DFT results

| crystal | space group | case | method | remark | result | expt. |
|---|---|---|---|---|---|---|
| Ca2BiNbO6 | Amm2 | - | r²SCAN+rVV10 | - | atomic volume 20.6 Å^3/atom | - |
| HfSiO4 | C2 | at the lattice parameters of TiSiO4 | DFT (PBE) | - | average electron effective mass 0.63 mₑ | - |
| Zr3TaSe8 | P2/m | - | rev-vdW-DF2 | doubtful: the average over energy may be far from the value at the Fermi level itself, and can even change the other way | density of states within about 0.4 eV of the Fermi energy 0.296 states/eV per atom | - |
| Fe2Tc2O7 | I4_1/amd | - | PBE+U | - | atomic volume 11.6 Å^3/atom | - |
| Pb4HfZrSn2O12 | Amm2 | (100)-plane biaxial strain: -0.5% | PET-OMAD-S (machine-learned potential) | - | atomic volume 13.9 Å^3/atom | - |
| MoV3O8 | C2/m | ε_biax = +1.5% in the (001) plane, all other strains zero | DFT (r2SCAN) | - | density of states within about 0.4 eV of the Fermi energy 0.424 states/eV per atom; spin polarization P close to the Fermi level 95.89 %; max. atomic spin moment ms 1.260 μB; ⟨σ∥⟩ (tension positive) 7.437 GPa | - |
| ZrWSn2S4 | P-6m2 | (0001)-plane biaxial strain: +1.5% | rev-vdW-DF2 | - | density of states within about 0.2 eV of the Fermi energy 0.345 states/eV per atom; total energy per atom referenced to zero strain 4.999 meV per atom; ⟨σ∥⟩ (tension positive) 2.493 GPa | - |
| Y2Ru3Ni | R-3m | (11-20)-plane biaxial strain: +3% | RPBE | - | density of states within about 0.2 eV of the Fermi energy 0.806 states/eV per atom | - |
| MgCdSn2O6 | R3 | - | HSE06@PBE | - | calculated Eg 3.38 eV | - |
| CsMn2P2 | I4/mmm | - | DFT (PBE) | - | density of states within about 0.2 eV of the Fermi energy 0.656 states/eV per atom; spin polarization P close to the Fermi level -68.03 %; max. atomic spin moment ms 1.877 μB | ordered moment = 2.94 μB (for Mn, 3.5 K, neutron powder diffraction) |
| InGa2P3 | P3m1 | - | PET-OMat-S (machine-learned potential) | - | bulk modulus K 68 GPa | - |
| Fe2CoMn | Imm2 | - | PET-OMat-S (machine-learned potential) | - | GH 130.6 GPa; E_Hill 317.4 GPa; VRH Poisson's ratio 0.216; polycrystalline longitudinal sound velocity 6.293 km/s; polycrystalline transverse sound velocity 3.789 km/s; Debye temperature from elastic constants 573.4 K | - |
| MnTa2NbO8 | Imm2 | - | PET-OMat-S (machine-learned potential) | not the ground state | lowest Γ-point phonon frequency excluding acoustic modes (imaginary reported as negative) 89.92 1/cm | - |
| V6As5P | P-62m | at 3 GPa | DFT (PBE) | - | density of states within about 0.4 eV of the Fermi energy 0.667 states/eV per atom | - |
| SnO | Fm-3m | - | PET-OMat-S (machine-learned potential) | - | GH 33.00 GPa; E_Hill 89.21 GPa; elastic stiffness constant C11 153.6 GPa; elastic stiffness constant C12 73.36 GPa; elastic stiffness constant C44 28.95 GPa; VRH Poisson's ratio 0.351 | - |
| Al4NPAs2 | R3m | - | GFN1-xTB (tight binding) | - | bulk modulus K 72 GPa | - |